Simulation summary

| Compound | Space group | System | Functional | Remark | Average volume per atom [Å³ per atom] | measured |
|---|---|---|---|---|---|---|
| Al₂CaAs₂ | No. 166 | - | r2SCAN | - | 23.3 | - |
| VIrO4 | Cmmm | - | PET-OMat-S (machine-learned potential) | - | 10.7 | - |
| GaRh₂CaSi | No. 107 | - | PET-OMat-S (machine-learned potential) | - | 17.8 | - |
| InSc₂N₃ | No. 47 | - | PET-OMAD-S (machine-learned potential) | - | 11.6 | - |
| thortveitite (Sc2Si2O7) | C2/m | -3% biaxial strain in the (100) plane | r2SCAN | - | 11.1 | unstrained Sc2Si2O7 (C2/m): volume 11.47 Å³/atom (diffraction) |
| GaIn₂LuO₆ | No. 187 | - | PET-OMat-S (machine-learned potential) | - | 13.2 | - |
| Sn4Pb | I4/m | - | WC | - | 28.1 | - |
| Cs₆Te₂SeS | No. 143 | - | PET-MAD-S 1.6 (machine-learned potential) | - | 47.2 | - |
| Pd4Cu2InSn | Cmmm | - | optB88-vdW | - | 15.7 | - |
| Ga₂Al₂As₃Bi | No. 42 | - | LDA | - | 24.2 | - |
| Sc2C | P-3m1 | +1% biaxial strain in the (0001) plane | LDA | - | 17.3 | - |
| AlNi₂AgO₄ | No. 121 | -1.2% biaxial strain in the (110) plane | PBEsol | - | 11.3 | - |
| Co₄MoTi₅ | No. 123 | -0.75% biaxial strain in the (110) plane | r²SCAN+rVV10 | - | 13.2 | - |
| CuCl₃ | No. 12 | -1.2% uniaxial strain along [001] | r²SCAN+D3(BJ) | - | 21.5 | - |
| CuCo₃NbTa | No. 160 | - | r2SCAN | - | 12.6 | - |
| Sr₂SeTe | No. 166 | - | LDA | - | 31.6 | - |
| CoCaLiH₆ | No. 216 | +1% biaxial strain in the (110) plane | MACE-MPA-0 (machine-learned potential) | - | 8.8 | - |
| PbMg₂GePAs₃ | No. 1 | - | PET-OMAD-S (machine-learned potential) | - | 26.0 | - |
| NiGe | No. 198 | - | HSE06 | - | 12.7 | NiGe (Pnma): volume 13.40 Å³/atom (diffraction) |
| Zr2ZnAl | Cmmm | - | PET-OMAD-S (machine-learned potential) | - | 18.3 | - |
| RuNb₂TiN₂ | No. 44 | - | SevenNet-0 (machine-learned potential) | - | 12.9 | - |
| wolframite-type ScTaO4 | P2/c | +0.75% biaxial strain in the (010) plane | PBEsol | - | 11.6 | - |
| NaKS | P4/nmm | - | HSE06 | - | 28.3 | - |
| SnPdTi₆ | No. 200 | - | PET-MAD-S 1.6 (machine-learned potential) | - | 16.8 | - |
| SiC | I212121 | - | r2SCAN | - | 11.0 | SiC (R3m): volume 10.33 Å³/atom (diffraction) |
| GaAl3P2As2 | Pmm2 | at 3 GPa | r2SCAN | - | 20.9 | - |
| SnZn₂AuSr | No. 107 | - | WC | - | 22.0 | - |
| CuSbSe | Pnma | - | BLYP | - | 27.6 | - |
| Ga₂AlLi₃O₆ | No. 12 | - | HSE06 | - | 8.5 | - |
| Ga₂Zn₂MgO₆ | No. 160 | - | PBEsol | - | 11.1 | - |
| V₂NiO₆ | No. 12 | - | PET-OMat-S (machine-learned potential) | doubtful: it relaxed to a cell whose proportions differ from the given one's by over 8% | 13.5 | V2NiO6 (P-1): volume 10.88 Å³/atom (diffraction) |
| double perovskite ScBa₂SbO₆ | - | - | HSE06 | - | 13.8 | - |